DFT results

r²SCAN0 gives NdScO₃ (Pnma) an a-axis lattice constant of 5.774 angstrom, a lattice parameter b of 7.984 angstrom and a c-axis lattice parameter of 5.559 angstrom. As measured, it has a = 5.777, b = 8.005, c = 5.577 Å (diffraction, on the paper's own axes).
GGA-PBEsol predicts that Ba₂GdInSe₅ (Cmc2₁) has an a-axis lattice constant of 4.260 angstrom, a lattice parameter b of 18.653 angstrom and a c-axis lattice parameter of 13.150 angstrom. As measured, it has a = 4.269, b = 18.79, c = 13.269 Å (153 K, diffraction, on the paper's own axes).
revPBE+D3 gives hemimorphite (Zn₄Si₂O₇(OH)₂·H₂O) an a-axis lattice constant of 8.466 angstrom, a lattice parameter b of 10.823 angstrom and a c-axis lattice parameter of 5.124 angstrom. Experimentally, it has a = 8.37, b = 10.722, c = 5.118 Å (orthorhombic hemimorphite, single crystal, single-crystal X-ray diffraction, on the paper's own axes).
GGA-PBEsol gives RbCu₂VS₄ (Ama2) an a-axis lattice constant of 7.308 angstrom, a lattice parameter b of 18.103 angstrom and a c-axis lattice parameter of 5.338 angstrom. In experiments on it, a = 7.382, b = 18.187, c = 5.413 Å (293 K, diffraction, on the paper's own axes).
RPBE predicts that rock-salt RbCl has an a-axis lattice constant of 6.915 angstrom. As measured, it has a = 6.581 Å (298 K).
LAK predicts that InPS₄ (I4̄) has an a-axis lattice constant of 5.763 angstrom and a c-axis lattice parameter of 9.219 angstrom. Experimentally, InPS4 (I-4) has a = 5.6, c = 9.02 Å (structure determination).
LAK predicts that villiaumite (NaF) has an a-axis lattice constant of 4.538 angstrom. Measurements on it find a = 4.62 Å (298 K).
BEEF-vdW gives AlAs an a-axis lattice constant of 5.741 angstrom. Measurements on AlAs (F-43m) find a = 5.66 Å (zincblende, 291 K).
r²SCANh predicts that CaTe2O5 (P21/c) has an a-axis lattice constant of 9.448 angstrom, a lattice parameter b of 5.729 angstrom, a c-axis lattice parameter of 11.067 angstrom and a β of 114.65 degrees.
revPBE+D3 predicts that Ba3MgNb2O9 (P-3m1) has an a-axis lattice constant of 5.785 angstrom and a c-axis lattice parameter of 7.099 angstrom. Experiment gives it a = 5.77, c = 7.08 Å (hexagonal perovskite, ceramic, X-ray diffraction).
HSE06+D3 predicts that IrSb₃ (Im3̄) has an a-axis lattice constant of 9.154 angstrom. Measurements on IrSb3 (Im-3) find a = 9.253 Å.
optB88-vdW gives IrSn₂ (Fm3̄m) an a-axis lattice constant of 6.442 angstrom. When IrSn2 (Fm-3m) is measured, a = 6.34 Å (fluorite, 298 K).
HSE06+D3 gives pyrite-type ZnS₂ an a-axis lattice constant of 5.876 angstrom. As measured, it has a = 5.954 Å (pyrite, synthesized under high pressure).
HSE06+D3 gives gamma′-Ni3Al (Pm-3m) an a-axis lattice constant of 3.489 angstrom. In the lab, Ni3Al (Pm-3m) shows a = 3.57 Å (γ').
rev-vdW-DF2 predicts that RbTbSe₂ (R3̄m) has an a-axis lattice constant of 4.213 angstrom and a c-axis lattice parameter of 23.709 angstrom. Measurements on RbTbSe2 (R-3m) find a = 4.22, c = 23.631 Å (153 K, X-ray diffraction).
RPBE gives AsI₃ (R3̄) (remark: it relaxed far from the starting structure) an a-axis lattice constant of 8.597 angstrom and a c-axis lattice parameter of 29.632 angstrom. In the lab, it shows a = 7.248, c = 21.548 Å (rhombohedral).